Simulation summary

At the GLLB-SC level, Cd2Be2SeS3 (Pm, #6) shows an effective mass of electrons of 0.27 mₑ. According to DFT-r2SCAN, AgIn5S4Se4 (P-42m) has a cell volume per atom of 27.6 A^3/atom. According to BEEF-vdW, KHS (P21/m) (+1.2% biaxial strain in the (001) plane) has a theoretical minimum direct band gap of 3.327 eV. According to DFT-PBEsol, AlKS3 (Cmc2_1, #36) (using the KTlS3 cell parameters) (remark: doubtful) has an average electronic part of the relative permittivity of 7.390 and a zero-frequency electronic refractive index (directional average) of 2.719. According to DFT-PBEsol, Ti2Mg2SrO7 (Imm2, #44) has a cell volume per atom of 11.0 A^3/atom. According to DFT-PBEsol, PdY3Mg3Si2 (P-62m, #189) has an electrical resistivity at 300 K of 44.9 uOhm cm. According to DFT-PBEsol, Mn2FeIn (F-43m) (remark: not the ground state) has a density of 8.587 g/cm^3, an avg. NN distance rNN of 2.602 Å, a length of lattice vector a of 6.009 Å and a mean distance d_avg of the 8 nearest atoms from the In site of 2.602 Å. According to MEAM (force field), fcc Ir (Fm-3m, #225) (-1.5% [111] uniaxial strain) has a cell volume per atom of 14.0 A^3/atom. As measured, unstrained Ir (Fm-3m) has a volume of 14.15 Å³/atom (diffraction). According to DFT-PBEsol, CuAg2SiTe4 (I-42m, #121) (+2% [001] uniaxial strain) has a lowest zone-center optical phonon frequency (negative if imaginary) of 47.15 cm-1. According to DFT-PBEsol, CuTa2 (P2_1/m, #11) (remark: without LO-TO splitting) has a highest Γ-point phonon frequency of 216 cm-1. At the DFT-PBEsol level, TiCoNiAl (Pmmm) shows a cell volume per atom of 12.2 A^3/atom. According to TM, SnAl2MgAs4 (I-42m, #121) has a harmonic mean of the directional hole effective masses of 0.243 mₑ. According to DFT-r2SCAN, Cr3Si-type PtV3 (+1.6% isotropic strain within the (001) plane) has a density of states within about 0.2 eV of the Fermi energy of 1.386 states/eV per atom, an E(ε) − E(0) of 10.06 meV/atom and a mean in-plane stress σ∥ (positive = tensile) of 7.199 GPa. At the DFT-r2SCAN level, Au2SbTe (P-6m2, #187) shows a density of states within about 0.2 eV of the Fermi energy of 0.437 states/eV per atom, a polarization-averaged intraband plasma energy of 6.939 eV, a bare in-plane plasma frequency ωp,ab of 6.663 eV, a c-axis Drude plasma frequency of 7.460 eV, an orientationally averaged ρλ figure of merit of 11.14 10⁻¹⁶ Ω m² and a ρ0λ within the basal plane of 12.10 10⁻¹⁶ Ω m². According to evGW0@PBEsol, GeSiC2 (P-4m2, #115) (under 4 GPa pressure) has a theoretical electronic band gap of 2.31 eV. According to DFT (LDA), Na2K2SiCN4 (Cm, #8) (remark: doubtful: it includes the strain energy of another functional's geometry) has a ΔH_mix relative to K4SiCN4 (C2/m) and Na4SiCN4 (C2/m) of 40.35 meV/atom.